compound & space group & experimental value & theory & volume [Å³/atom] \\
\hline
rutile MoO₂ & - & volume = 11.02 Å³/atom (diffraction) & PET-OMat-S (machine-learned potential) & 12 \\
BaAu2Ga2 & I4/mmm & - & r²SCAN & 23 \\
Cu₂AlGaS₂Se₂ & C2, no. 5 & - & WC & 20 \\
Hf₂InC MAX phase & P6₃/mmc, no. 194 & - & HSE & 18 \\